PBE+D3(BJ) predicts that the Ga_Au defect in fcc Au (3.7% Ga substitution) (remark: doubtful: the k-mesh, or the interpolation on it, may be too coarse) has a density of states N(E) averaged over approximately EF ± 0.4 eV of 0.301 states/eV per atom.

DFT-r2SCAN predicts that the KCaCO₃F (112̄0) surface [P6̄m2] (12.9 Å thick film) has a surface energy per unit area of 0.5 J m⁻².

DFT-r2SCAN gives a 2D sheet of BiSb₃O₄Br₄ a calculated width of the largest electronic gap close to EF of 2.072 eV and a calculated highest occupied to lowest unoccupied eigenvalue gap of 2.072 eV.

DFT-PBEsol gives the Au₃Mg₂ (0001) surface [P3̄m1] (5.6 Å thick film) (remark: doubtful) a density of states N(E) averaged over approximately EF ± 0.2 eV of 0.348 states/eV per atom.

MACE-MPA-0 (machine-learned potential) predicts that the (100) surface of V2RuCoSi2 [Pmn21] (5.5 Å film) has a surface energy per unit area of 2.5 J m⁻².

MACE-MPA-0 (machine-learned potential) gives the (010) surface of MnP-type CrP [Pnma] (6.0 Å film) a surface energy per unit area of 1.9 J m⁻².

vdW-DF-cx gives the C40 TaSi₂ (0001) surface [P6₂22] (10.9 Å thick film) (remark: doubtful: it includes the strain energy of another functional's geometry) a surface energy per unit area of 2.8 J m⁻².

DFT-PBE predicts that the zinc blende AlP (110) surface (11.7 Å thick film) has an avg. NN distance rNN of 2.356 Å, a slab thickness between the outermost nuclei of 10.10 Å and a minimum interatomic distance of 2.332 Å.

PBE+D3(BJ) gives a 2D sheet of GaS [P6̄m2] (1 ML) an avg. NN distance rNN of 2.357 Å, a separation of the outermost nuclei along the surface normal of 4.671 Å and a lattice parameter a of 3.606 Å.

DFT-PBEsol predicts that AuGaTe2 [Cm] has a density of states N(E) averaged over approximately EF ± 0.4 eV of 0.272 states/eV per atom.

DFT-HSE06 predicts that the (100) surface of GaAl4As5 [I-4] (9.0 Å film) has a calculated direct band gap of 1.080 eV.

DFT (LDA) gives HfSnGeSiO₈ [P1̄] a mh* (harmonic average over directions) of 1.489 m_e and a formation energy referenced to the C2/m phases of Sn₂GeSiO₈ and Hf₂GeSiO₈ of 11.68 meV per atom.

SevenNet-0+D3(BJ) (machine-learned potential) predicts that Li₄GeS₃O [Cmc2₁] (remark: doubtful: the cell and its end members may not have kept one structure) has a formation energy referenced to the Cmcm phases of Li₄GeO₄ and Li₄GeS₄ of 54.00 meV per atom.

DFT-PBEsol predicts that the neutral V_Au defect in PdAu [R3̄m] (+0.75% biaxial strain in the (0001) plane (cubic {111}), 32-atom supercell) has an average nearest-neighbor outward relaxation at the defect site of -0.050 Å and a maximum host-atom displacement of 0.069 Å.

DFT-PBEsol predicts that Si2COS [Cc] has a minimum interatomic distance of 1.639 Å.

r2SCAN+D3(BJ)-ATM predicts that the neutral P_Ga defect (next to 3 As and 1 P) in Ga₃PAs₂ [Imm2] (30-atom simulation cell, with respect to the elemental phases) (remark: doubtful: it includes the strain energy of another functional's geometry) has an energy of formation of 3.0 eV.

SCAN gives the (010) surface of MoWSi4 [Cmmm] (11.7 Å film) (remark: doubtful: it includes the strain energy of another functional's geometry) a surface energy per unit area of 2.7 J m⁻².

PET-MAD-S 1.6 (machine-learned potential) gives Au2Cu2InSn [I4mm] a Voigt–Reuss–Hill shear modulus of 22.67 GPa, a Young's modulus (Voigt–Reuss–Hill average) of 63.05 GPa, a second-order elastic constant C11 of 112.9 GPa, a second-order elastic constant C12 of 77.73 GPa, a second-order elastic constant C13 of 88.26 GPa and a second-order elastic constant C33 of 145.7 GPa.

DFT-r2SCAN gives Ba₂TiSnO₆ [P4mm] a calculated bandgap of 2.7 eV.

DFT-r2SCAN predicts that 4H-Ag has a density of states N(E) averaged over approximately EF ± 0.4 eV of 0.261 states/eV per atom.

Experiment gives bulk SnSe (orthorhombic layered Pmcn, Pnma) a smallest direct gap of 1.05 eV (300 K, polarised white-light reflection/transmission). GLLB-SC predicts that a sheet of alpha-SnSe [Pnma] (3 layers) has a calculated direct band gap of 1.655 eV.

In the lab, GaAs (F-43m) shows an ionisation energy of 5.4 eV (clean surface prepared in UHV, approximate). DFT-PBEsol predicts that the wurtzite GaAs (101̄0) surface (3.5 Å thick film) has a valence band maximum below the vacuum level of 5.3 eV.

DFT-PBEsol gives In₃PAsSb [P3m1] a volume of 29 Å^3/atom.

PET-OMat-S (machine-learned potential) gives the neutral V_Sr defect in SrCa [P4/mmm] (Sr-rich environment, 32 atoms per supercell) an energy of formation of 0.9 eV.